Calculated properties

[HSE06+D3] F (Cmce, no. 64), at 6 GPa: volume = 11.1 Å³/atom
[evGW0@r2SCAN] Sr₂SiH₈ (C2/m, no. 12): calculated smallest direct gap = 5.412 eV
[MVS] Cr₅Ge₃C (P6₃/mcm, no. 193), -3.6% uniaxial strain along [0001]: net moment = 0.84 μB/atom
[OFR2] ZrTaNb₆ (Amm2, no. 38): volume = 18.2 Å³/atom
[TPSS] IrCu4Ag (P3m1): density of states within about 0.2 eV of the Fermi level = 0.530 states/eV per atom
[BEEF-vdW] Zr6In2N (P4/mmm), -1% uniaxial strain along [110]: density of states within about 0.2 eV of the Fermi level = 1.013 states/eV per atom
[DFT (PBEsol)] HfGeO₄ (Cmmm, no. 65): volume = 10.9 Å³/atom; vs experimental value: HfGeO4 (I41/a): volume = 10.34 Å³/atom (diffraction)
[PET-MAD-S 1.6 (machine-learned potential)] Sr₃Bi₂ (R3̄, no. 148): shear modulus (Hill average) = 17.41 GPa, Young's modulus (Hill average) = 42.60 GPa, elastic constant C11 = 54.86 GPa, elastic constant C12 = 19.30 GPa, elastic constant C13 = 12.15 GPa, elastic constant C33 = 38.96 GPa
[DFT (PBEsol)] Mg₂CdZn₂O₅ (I4̄m2, no. 119): hole mass (harmonic mean over directions) = 0.819 m_e, shear modulus (Hill average) = 35.12 GPa, Young's modulus (Hill average) = 96.44 GPa, elastic constant C11 = 195.8 GPa, elastic constant C12 = 71.42 GPa
[r2SCAN meta-GGA] Pb₃ZrHf₂O₉ (Cm, no. 8), on the lattice of Pb3ZrTi2O9: mean distance to the nearest neighbour = 2.079 Å, mean distance from the Hf site to its first shell of neighbours = 2.025 Å
[DFT (PBEsol)] CoPd5 (P-6m2), +1.6% biaxial strain in the (0001) plane: strain normal to the (0001) plane = -1.369 %
[HSEsol] Pt9AuSn2 (P4/mmm), +3% biaxial strain in the (001) plane: calculated band gap = 0.00 eV
[PBEsol+DMFT] PdSi₂ (I4/mmm, no. 139): largest lasting moment of a d shell in the paramagnet = 0.006 μB, largest instantaneous moment of a d shell = 0.771 μB, mass enhancement of the quasiparticles = 1.010
[rVV10] C₄H₄O₂ (P2₁, no. 4): mean electron mass = 1.85 m_e
[r2SCAN meta-GGA] In₅AlN₃As₃ (P3m1, no. 156): volume = 20.5 Å³/atom
[r2SCAN meta-GGA] PtSeBr (C2/m, no. 12) (remark: doubtful): hole mass (harmonic mean over directions) = 1.562 m_e